First-principles data

Calculations on tetragonal Cs₂GeBr₂F₄ [I4/mmm] with r²SCAN+rVV10 yield a formation energy from the elements of -2.44 eV/atom.
Calculations on orthorhombic Pb(OH)₂ [Fdd2] with r²SCAN+rVV10 yield a formation energy from the elements of -1.11 eV/atom. In experiments on Pb(OH)2 (orthorhombic), the formation enthalpy is -514.6 kJ/mol (298 K).
Calculations on monoclinic MgCdSn₂P₄ [Pc] with DFT-r2SCAN yield a formation energy from the elements of -0.29 eV/atom.
With DFT-r2SCAN, we obtain for PbDyBiS4 [Pnma] a formation energy from the elements of -1.21 eV/atom.
With DFT-r2SCAN, we obtain for orthorhombic RbGeSiH [Pmn2₁] a formation energy from the elements of -0.15 eV/atom.
Calculations on monoclinic CaCu₂As₂ [C2/m] with DFT-r2SCAN yield a formation energy from the elements of -0.57 eV/atom.
Calculations on tetragonal CaIrGeH [P4/nmm] with DFT-r2SCAN yield a formation energy from the elements of -0.69 eV/atom.
With DFT-r2SCAN, we obtain for monoclinic YbTh(PO₄)₂ [Pc] a formation energy from the elements of -3.17 eV/atom.
With r²SCAN+rVV10, we obtain for monoclinic RbPd₂As₂ [C2/m] a formation energy from the elements of -0.52 eV/atom.
Calculations on triclinic SrCd(SeCN)₄ [P1̄] with DFT-r2SCAN yield a formation energy from the elements of -0.09 eV/atom.
With r²SCAN+rVV10, we obtain for trigonal NbPb₄Se₂ [P3m1] a formation energy from the elements of -0.47 eV/atom.
Calculations on hexagonal Zr₃AsSe₃ [P6₃/m] with DFT-r2SCAN yield a formation energy from the elements of -1.48 eV/atom.
Calculations on trigonal BiSI [P3m1] with HSE06+D3 yield a formation energy from the elements of -0.42 eV/atom. Experimentally, BiSI (Pnma) has a formation enthalpy of -116.3 kJ/mol (powder, 298 K, decomposition pressure measurements).
With DFT-r2SCAN, we obtain for cubic perovskite AgZnF₃ a formation energy from the elements of -2.00 eV/atom.
With r²SCAN+rVV10, we obtain for BaZnSbP [P4/nmm] a formation energy from the elements of -0.83 eV/atom.
Calculations on hexagonal Ba₂CaF₆ [P6̄2m] with DFT-r2SCAN yield a formation energy from the elements of -4.14 eV/atom.
With DFT-r2SCAN, we obtain for Hf2CoGa8 [P4/mmm] a formation energy from the elements of -0.36 eV/atom.
With DFT-PBE, we obtain for hexagonal KTe [P6₃/mmc] a formation energy from the elements of -0.85 eV/atom.
Calculations on monoclinic NaLi₄InO₄ [P2/c] with r²SCAN+rVV10 yield a formation energy from the elements of -1.95 eV/atom.
Calculations on tetragonal LiGeBO₄ [I4̄] with DFT-r2SCAN yield a formation energy from the elements of -2.26 eV/atom.
Calculations on rhombohedral Ba₄N₂HI [R3̄m] with r²SCAN+rVV10 yield a formation energy from the elements of -1.01 eV/atom.
Calculations on tetragonal BiW₂O₆ [P4/mmm] with DFT-r2SCAN yield a formation energy from the elements of -1.79 eV/atom.
Calculations on RbNaTa2O6 [Pmm2] with DFT-r2SCAN yield a formation energy from the elements of -2.85 eV/atom.
Calculations on LaPd7B2 [P-6m2] with DFT-r2SCAN yield a formation energy from the elements of -0.31 eV/atom.
Calculations on tetragonal BiThTe [P4/nmm] with vdW-DF-cx yield a formation energy from the elements of -0.94 eV/atom.
With DFT-r2SCAN, we obtain for trigonal Ca₃Hg₄Po [P3̄m1] a formation energy from the elements of -0.76 eV/atom.
With r²SCAN+rVV10, we obtain for α-MnS [Fm-3m] a formation energy from the elements of -1.09 eV/atom. As measured, MnS (Fm-3m) has a formation enthalpy of -213.8 kJ/mol (alabandite, 298.15 K).
Calculations on orthorhombic Li₂CrO₃ [Fddd] with r²SCAN+U yield a formation energy from the elements of -2.23 eV/atom.
Calculations on tetragonal RuOsIrBe [P4mm] with DFT-r2SCAN yield a formation energy from the elements of -0.19 eV/atom.
Calculations on orthorhombic SnSe [Pnma] with r²SCAN+rVV10 yield a formation energy from the elements of -0.48 eV/atom. Measurements on it find a formation enthalpy of -94.1 kJ/mol (298 K).
Calculations on hexagonal CsSnSb [P6₃mc] with DFT-r2SCAN yield a formation energy from the elements of -0.44 eV/atom.
Calculations on orthorhombic Ti₂N₂IBr [Pmm2] with DFT-r2SCAN yield a formation energy from the elements of -1.48 eV/atom.